Computed values

AlTcB (Cmcm) by r2SCAN -> ρ 6.79 g/cc, atomization energy per atom 5.76 eV per atom, density of states at the Fermi energy 0.254 per eV per atom
SrMgSn2O6 (C2/m) by HSE06 -> net spin moment 0.0 Bohr magnetons per atom
Mg3TeO6 (R3) by r2SCAN -> calculated minimum direct band gap 4.04 eV
L12 ZrAl3 (Pm-3m) by r2SCAN -> electrical resistivity due to phonon scattering at room temperature in the direction of highest conductivity, calculated with r²SCAN 9.94 micro-ohm cm, ρ_max/ρ_min over crystal directions in r2SCAN 1, ρph(77 K) from Ziman's resistivity formula 1.02 micro-ohm cm, r2SCAN phonon-limited TCR at room temperature 0.39 % per K, τ_Drude (300 K, r2SCAN) 10.6 fs, plasma energy ħω_p (r2SCAN) 6.81 eV
TaGaSr2O6 (I4/m) by r2SCAN+rVV10 -> mean atomic volume 12 Å³ per atom; vs experiment: volume 12.27 Å³/atom (298 K, diffraction)
Sr2C7P (P-1) by r2SCAN -> ΔEf -0.4 eV per atom
Y3La (Pm-3m) by PBEsol, Reuss's bound at 300 K -> BR (300 K, PBEsol) 36.9 GPa
MnMg3Se4 (P-43m) by r2SCAN+rVV10 -> net spin moment 0.0 Bohr magnetons per atom
MgWO4 (C2/m) by r2SCAN -> mean atomic volume 13 Å³ per atom; vs experiment: MgWO4 (P2/c): volume 10.98 Å³/atom (diffraction)
RuScY2C4 (Immm) by r2SCAN -> mean atomic volume 13 Å³ per atom
Ac3Si3F2 (Cmcm) by r2SCAN+rVV10 (remark: the magnetic order is undecided) -> largest atomic magnetic moment 0.18 μB, μ_0M_s 0.05 T, modulus of the electron spin polarization P(EF) 1 %, E(lowest non-FM order) − E(FM) 0.0 meV per magnetic atom
GaYI (P-3m1) by linear response in PBEsol -> electron-phonon coupling constant 0.19
GaRbSb2 (P2_1/m) by r2SCAN+rVV10 -> net spin moment 0.0 Bohr magnetons per atom
stibiotantalite (TaSbO4) by a switching path (energies and Berry phases in r2SCAN+rVV10) -> intrinsic ferroelectric switching field Esw 1.7 MV/cm, ideal switching-to-depolarizing field ratio Esw/E_dep (E_dep = P/ε_0) 0.45 %, ferroelectric well depth as a proportion of the switching energy barrier 100 %
ordered Ba0.5Sr0.5HfO3 (Cmcm) by r2SCAN -> calculated minimum direct band gap 4.44 eV
Zr2NiP2 (P63/mmc) by r2SCAN -> ΔEf -1.4 eV per atom
BeMgF4 (Cmcm) by r2SCAN+rVV10 -> net spin moment 0.0 Bohr magnetons per atom
HfPtTl2S4 (I4/mcm) by PBE -> ΔEf -0.8 eV per atom
SmOI (P4/nmm) by HSE06 (remark: 4f levels left out) -> calculated band gap Eg 4.6 eV
TaNaO3 (R3m) by r2SCAN, of the electrons alone, at long wavelengths -> refr. index 2.137, linear birefringence 0.015
Ga2BeThB (I4mm), element: B by PET-MAD, harmonic, on a structure that the potential relaxed and DFT didn't -> rms displacement of B along one axis at 298 K from a machine-learned potential 0.098 Å
SrMgF4 (Cmc21) by r2SCAN, harmonic -> r2SCAN-calculated lowest optical vibrational frequency at Γ (minus sign for imaginary modes) 61 cm^-1, r2SCAN maximum zone-center phonon frequency without the nonanalytic correction 518 cm^-1, r2SCAN frequency of the softest cell-doubling mode (imaginary shown as negative) -16 cm^-1, wavenumber of the largest imaginary mode at the r²SCAN level (written as negative, 0 if absent) -16 cm^-1, highest phonon frequency calculated with r2SCAN 574 cm^-1
BiOAt (P4/nmm) by r2SCAN+rVV10 -> net spin moment 0.0 Bohr magnetons per atom
NbO2Cl (Pnma) by r2SCAN+rVV10 -> ΔEf -2.5 eV per atom